DFT results

monoclinic ordered Cs2Se0.5S2.5 in #8; r²SCAN; V/N 35.5 Å^3/atom
trigonal Zn2MgAs2 in #164; SevenNet-l3i5 (machine-learned potential); V/N 19.9 Å^3/atom
WSnO4 in Pnna, +0.75% biaxial strain in the (100) plane; GGA-PBEsol; V/N 13.8 Å^3/atom; vs measured: unstrained WSnO4 (Pnna): volume = 13.65 Å³/atom (diffraction)
cubic SnPd2Y in #225, pressure: 7.5 GPa; HSEsol; V/N 17.7 Å^3/atom; vs measured: SnPd2Y (Fm-3m) at ambient pressure: volume = 18.96 Å³/atom (diffraction)
rhombohedral perovskite AlLaO3, uniaxially strained by +1.6% along [0001]; MS1; V/N 11.1 Å^3/atom; vs measured: unstrained AlLaO3 (R-3c): volume = 10.85 Å³/atom (diffraction)
TaNbWC3 in Fmm2; GGA-PBEsol; V/N 10.7 Å^3/atom
monoclinic V3NbTa in #8, pressure: 12 GPa; HSE; V/N 14.3 Å^3/atom
LiZnBiF6 in P3; optB88-vdW; V/N 12.0 Å^3/atom
cubic IrAsSe in #198; MACE-MPA-0 (machine-learned potential); V/N 18.0 Å^3/atom
Mg5Pt3 in Cmmm; HISS (remark: doubtful: it relaxed to a cell whose proportions differ from the given one's by over 8%); V/N 16.5 Å^3/atom
PtAg3 in Pm-3m; rSCAN; V/N 16.6 Å^3/atom
monoclinic Mg5PbSe6 in #12; DFT-LDA; V/N 21.5 Å^3/atom
trigonal Zr3S3Se2Te in #156, (0001)-plane biaxial strain: -1.6%; BEEF-vdW; V/N 26.2 Å^3/atom
Zr4PdPtSi4 in C2/m; r²SCAN; V/N 17.0 Å^3/atom
tetragonal K3H2F in #139; r²SCAN; V/N 20.9 Å^3/atom
rhombohedral ordered HgS0.2Se0.2Te0.6 in #160, uniaxially strained by -2% along [0001]; SevenNet-l3i5 (machine-learned potential); V/N 33.5 Å^3/atom
rhombohedral Se in #148, pressure: 4 GPa; rVV10; V/N 24.0 Å^3/atom; vs measured: Se (R-3) at ambient pressure: volume = 27.51 Å³/atom (diffraction)
2H-AlP; GGA-PBEsol; V/N 20.4 Å^3/atom
antiperovskite ZnNi3C, (001)-plane biaxial strain: +1.6%; GGA-PBEsol; V/N 10.5 Å^3/atom
BeZn3S4 in R3m; PET-OMat-S (machine-learned potential); V/N 18.8 Å^3/atom
trigonal NbLiO3, (0001)-plane biaxial strain: +2%; r²SCAN; V/N 10.9 Å^3/atom; vs measured: unstrained NbLiO3 (R3c): volume = 10.61 Å³/atom (293 K, diffraction)
monoclinic MgSF in #12; GGA-PBEsol; V/N 16.8 Å^3/atom
cinnabar CdTe in #152, (10-10)-plane biaxial strain: +1.2%; r²SCAN; V/N 31.8 Å^3/atom; vs measured: unstrained CdTe (F-43m): volume = 34.01 Å³/atom (diffraction)
tetragonal Pt2PdFe in #123, uniaxially strained by -0.75% along [110]; HSE; V/N 14.6 Å^3/atom
tetragonal PdRh in #123; MACE-MPA-0 (machine-learned potential); V/N 14.7 Å^3/atom
orthorhombic ScYO3 in #74, pressure: 10 GPa; r²SCAN; V/N 11.8 Å^3/atom
tetragonal SnAu2MgBa in #119; HSE; V/N 25.7 Å^3/atom
Ga4AlN3As2 in Imm2; GGA-PBEsol; V/N 14.7 Å^3/atom
stannite Cu2CdSnSe4 in I-42m; r²SCAN+D3(BJ)+SOC; V/N 24.1 Å^3/atom; vs measured: volume = 24.26 Å³/atom (diffraction)
rhombohedral Lu4Ba3O9 in #146, uniaxially strained by +0.75% along [1-100]; GGA-PBEsol; V/N 15.9 Å^3/atom; vs measured: unstrained Lu4Ba3O9 (R3): volume = 16.24 Å³/atom (diffraction)
trigonal ordered Sc0.5Al0.5N in #156, pressure: 5 GPa; DFT-LDA; V/N 11.5 Å^3/atom
AlB2-type TaB2, uniaxially strained by -2% along [11-20]; r²SCAN; V/N 9.0 Å^3/atom; vs measured: unstrained TaB2 (P6/mmm): volume = 8.90 Å³/atom (diffraction)